r²SCAN predicts that orthorhombic PtNiSi₂ (Pmc2₁) (-2.25% biaxial strain in the (001) plane) has a theoretical band gap of 0.00 eV.

PBEsol predicts that rhombohedral GaBP₂ (R3m) (-0.5% uniaxial strain along [0001]) has a theoretical band gap of 0.33 eV.

AM05 predicts that trigonal Bi₃ScO₆ (P3m1) has a theoretical band gap of 1.49 eV.

WC predicts that hexagonal IrCuAl₆ (P-6m2) (at 7.5 GPa) has a theoretical band gap of 0.00 eV.

SCAN predicts that LiPSe2 (Cc) (+1.6% biaxial strain in the (100) plane) has a theoretical band gap of 1.21 eV.

HSE06@PBE gives ilmenite-type ZnGeO3 (R-3) (-1% biaxial strain in the (10-10) plane) a theoretical band gap of 3.95 eV.

PBEsol predicts that rhombohedral Ru₂NiAg (R-3m) (on the lattice of Ru2NiCu) has a theoretical band gap of 0.00 eV.

PBE predicts that monoclinic GaAlSe₃ (C2/m) (at 2 GPa) has a theoretical band gap of 0.29 eV.

PBEsol gives trigonal SnZnSe₂ (P3m1) a theoretical band gap of 0.32 eV.

LDA predicts that tetragonal Ba₂Zr₂Co₃O₈ (I4/mmm) has a theoretical band gap of 0.00 eV.

r2SCAN+rVV10 gives MnWO4 (P2/c) (+3% biaxial strain in the (100) plane) a theoretical band gap of 1.27 eV.

Measurements on HfO2 (monoclinic, P21/c) at ambient pressure find a band gap of 5.7 eV. GLLB-SC predicts that monoclinic HfO₂ (P2₁/c) (at 7.5 GPa) has a theoretical band gap of 7.27 eV.

PBE+D3(BJ) predicts that monoclinic K₃GaP₂ (C2/c) has a theoretical band gap of 1.26 eV.

GW (G0W0@PBE) predicts that CuAu-ordered AlGaAs₂ (P-4m2) (+1% uniaxial strain along [100], other dimensions held) has a theoretical band gap of 1.77 eV.

GW (G0W0@PBE) predicts that trigonal Ge₅Si₃ (P3m1) (-1.2% uniaxial strain along [0001]) (remark: doubtful: the step to a band edge, which was taken from another method's bands, may not hold here) has a theoretical band gap of 0.75 eV.

Measurements on Na2PdC2 (P-3m1) find a smallest direct gap of 2.09 eV (powder, diffuse reflectance). HSE06@PBE predicts that trigonal Na₂PdC₂ (P-3m1) has a theoretical band gap of 1.63 eV.